Computed values

According to r²SCAN, orthorhombic K2BaIrO5 (Immm) (at 6 GPa) has a longest center-to-vertex distance in the Ir coordination polyhedron of 1.936 angstrom and a volumetric strain of -6.348 %.

According to PBEsol, monoclinic Sr2CdO2I2 (C2/m) has a mass density of 5.391 g/cm3, an average nearest-neighbor distance of 2.503 angstrom, a unit cell dimension a of 12.32 angstrom, a b-axis length of 4.134 angstrom, a length of lattice vector c of 8.275 angstrom and a β angle of the conventional unit cell of 123.0 deg.

At the HSE06 level, triclinic Co9AgCu2 (P-1) (P-1 order with 67% unlike pairs) (remark: doubtful: it includes the strain energy of another functional's geometry) shows a relative energy vs. C2/m ordering of 35.12 meV per atom.

At the r²SCAN level, monoclinic Al2Se3S2 (Cm) (+2% uniaxial strain along [010]) shows a computed E_gap of 2.1 eV.

According to BEEF-vdW, rhombohedral Cd3Hg5Te8 (R3m) (remark: doubtful: it includes the strain energy of another functional's geometry) has a ΔEf of -0.2 eV atom⁻¹.

At the SevenNet-l3i5 (machine-learned potential) level, tetragonal Mn3Fe7Co2Pd2 (P4mm) (remark: without LO-TO splitting) shows a highest optical phonon frequency at Γ of 342 cm⁻¹.

At the OFR2 level, MnNi7 (I4/mmm) (on the lattice of MnFe7) shows a computed E_gap of 0.0 eV.

At the PBEsol level, trigonal CsAgGeF6 (P312) shows a bulk modulus B of 25 GPa.

At the BLYP level, monoclinic TiNbSi4 (C2/m) shows an electronic density of states near the Fermi level (within about 0.4 eV) of 0.415 states/eV per atom.

According to r²SCAN, cubic PdTe (F-43m) has a longitudinal sound velocity vl (polycrystalline) of 3.315 km s⁻¹, a transverse acoustic velocity vT in polycrystalline form of 0.591 km s⁻¹ and an elastic Debye temperature θD of 67.12 K. Experiment gives PdTe (NiAs-type hexagonal, P63/mmc) a Debye temperature of 213 K (single crystal, calorimetric, low-temperature specific heat).

According to rev-vdW-DF2, orthorhombic In2B2N3As (Imm2) has a V/N of 13 Å3/atom.

According to PET-MAD-S 1.6 (machine-learned potential), TlInF6 (R-3) (on the lattice of BiInF6) has an isotropic shear modulus μ (Hill approximation) of 19.89 GPa, an E_Hill of 42.54 GPa, a C11 of 34.09 GPa, a C12 of -8.45 GPa, a C13 of 15.01 GPa and a C33 of 70.70 GPa.

At the r²SCAN level, cubic Sr4Ga6O12S (I-43m) (+2.25% biaxial strain in the (001) plane) shows an electron effective mass m* of 0.41 m0.

At the OFR2 level, orthorhombic Pt3Ag5 (Cmmm) (remark: doubtful: it includes the strain energy of another functional's geometry) shows a ΔEf of 0.0 eV atom⁻¹.

At the PBEsol level, Cd3S2Te (Cm) (+3% biaxial strain in the (001) plane) shows an electron effective mass m* of 0.08 m0.

According to PBEsol, monoclinic Hf3ZrPd4Ge4 (Cm) (+1% uniaxial strain along [100]) has an electronic density of states near the Fermi level (within about 0.4 eV) of 0.267 states/eV per atom, an E_strain of 0.871 meV per atom and a uniaxial stress (+ tensile, − compressive) of 1.656 GPa.

At the PBEsol+DMFT level, rhombohedral Ag2NiAl4 (R-3m) shows a largest paramagnetic-state d-shell local moment at long times of 0.016 μB, a largest instantaneous d-shell magnetic moment of 0.926 μB and a mass enhancement m*/m of 1.059.

According to r²SCAN+SOC, trigonal VNb2S3Se3 (P3m1) has an electronic density of states near the Fermi level (within about 0.2 eV) of 0.592 states/eV per atom, a largest single-site spin moment (m_max) of 1.332 μB and a largest orbital moment magnitude on any atom of 0.022 μB.

At the SevenNet-l3i5 (machine-learned potential) level, C15 YNi2 shows a V/N of 15 Å3/atom. When YNi2 (Fd-3m) is measured, the volume is 15.43 Å³/atom (diffraction).

According to PET-OMat-S (machine-learned potential), Mg2Cd3S4Se (I-4m2) (on the lattice of Mg2Zn3S4Se) has a C44 of 16.78 GPa, a νH of 0.449, a longitudinal sound velocity vl (polycrystalline) of 4.976 km s⁻¹, a transverse acoustic velocity vT in polycrystalline form of 1.514 km s⁻¹ and an elastic Debye temperature θD of 183.3 K.

At the PBEsol level, tetragonal CrCoPt2 (P4/mmm) (+1.5% biaxial strain in the (001) plane) (remark: doubtful) shows a total magnetic moment per atom of 0.3 μ_B/atom.

According to PBEsol+SOC, monoclinic YAuGa (C2/m) has an electronic density of states near the Fermi level (within about 0.2 eV) of 0.420 states/eV per atom.

At the PET-OMAD-S+D3(BJ) (machine-learned potential) level, triclinic C2H4FNS (P-1) (at 3 GPa) shows a V/N of 9 Å3/atom.

According to PET-MAD-S 1.6 (machine-learned potential), Hf2Nb2C3 (C2/m) (remark: without LO-TO splitting) has a highest optical phonon frequency at Γ of 651 cm⁻¹.

At the PBEsol level, tetragonal MnFe4Pd2Ni (P4/mmm) (-1.2% uniaxial strain along [100]) shows a V/N of 12 Å3/atom.

According to HSE06, hexagonal Ni5Cu (P-6m2) has a total magnetic moment per atom of 0.7 μ_B/atom.

At the r²SCAN level, Mn2AlB2 MAB phase (Cmmm) (-1% uniaxial strain along [001]) shows an electronic density of states near the Fermi level (within about 0.2 eV) of 0.310 states/eV per atom, a spin polarization near the Fermi level of 56.12 %, a largest single-site spin moment (m_max) of 0.523 μB, an E_strain of 1.362 meV per atom and a uniaxial stress (+ tensile, − compressive) of -5.079 GPa. In the lab, unstrained Mn2AlB2 (Cmmm) shows an ordered moment of 0.71 μB (for Mn, at 1.6 K, by neutron diffraction).

At the BEEF-vdW level, orthorhombic GaAlBi2 (Pmm2) (+3% biaxial strain in the (001) plane, other dimensions held) (remark: doubtful) shows an E_strain of 13.55 meV per atom.

At the r²SCAN level, CdI3 (C2) shows an E_onset (α = 10 μm⁻¹) of 2.512 eV, a R(589 nm) of 20.49 %, a real refractive index (589 nm) of 2.654, a real refractive index (193 nm) of 2.073 and a 193 nm extinction coefficient of 0.878.

According to BLYP, YSe (P63mc) (remark: doubtful: it relaxed to a cell whose proportions differ from the given one's by over 8%) has an electronic density of states near the Fermi level (within about 0.2 eV) of 1.624 states/eV per atom, an average Fermi velocity of 1.845 10⁵ m/s, an isotropic shear modulus μ (Hill approximation) of 3.81 GPa, an E_Hill of 11.11 GPa, a total energy with respect to the NaCl-type structure of 352.5 meV per atom and a νH of 0.456.

At the PET-OMat-S (machine-learned potential) level, Pt2AuSn4 (R-3m) (remark: without LO-TO splitting) shows a highest optical phonon frequency at Γ of 157 cm⁻¹.

At the rSCAN level, Ca2AsH (P4/nmm) (remark: doubtful: it includes the strain energy of another functional's geometry) shows a ΔEf of -1.1 eV atom⁻¹.